Calculated properties

## rutile SnO2 (P4_2/mnm, No. 136), -3.6% (100) biaxial strain
hybrid DFT (HSE06) results
remark: without LO-TO splitting
highest phonon wavenumber at q = 0 (without LO–TO splitting): 797 cm-1
measured: unstrained SnO2 (rutile (cassiterite), P42/mnm): highest zone-centre phonon 773 cm⁻¹ (Raman)

## MoBr6 (P-31m, No. 162)
rVV10 results
remark: without LO-TO splitting
highest phonon wavenumber at q = 0 (without LO–TO splitting): 218 cm-1

## Ba2PbSnSe3S (Pm)
PET-OMat-S (machine-learned potential) results
remark: without LO-TO splitting
highest phonon wavenumber at q = 0 (without LO–TO splitting): 183 cm-1

## InRhNiHf (F-43m, No. 216)
SevenNet-0 (machine-learned potential) results
remark: without LO-TO splitting
highest phonon wavenumber at q = 0 (without LO–TO splitting): 152 cm-1

## InNi2Au3 (P-6m2, No. 187)
DFT (r2SCAN) results
remark: without LO-TO splitting
highest phonon wavenumber at q = 0 (without LO–TO splitting): 246 cm-1

## HfSn2 (Cmcm), -2.25% biaxial strain in the (001) plane, other dimensions held
hybrid DFT (HSE06) results
remark: without LO-TO splitting
highest phonon wavenumber at q = 0 (without LO–TO splitting): 196 cm-1

## W3Rh5 (Amm2), at 3 GPa
DFT (PBEsol) results
remark: without LO-TO splitting
highest phonon wavenumber at q = 0 (without LO–TO splitting): 254 cm-1

## Zr4GeSi (I422), -4.5% biaxial strain in the (100) plane
DFT (PBEsol) results
remark: without LO-TO splitting
highest phonon wavenumber at q = 0 (without LO–TO splitting): 367 cm-1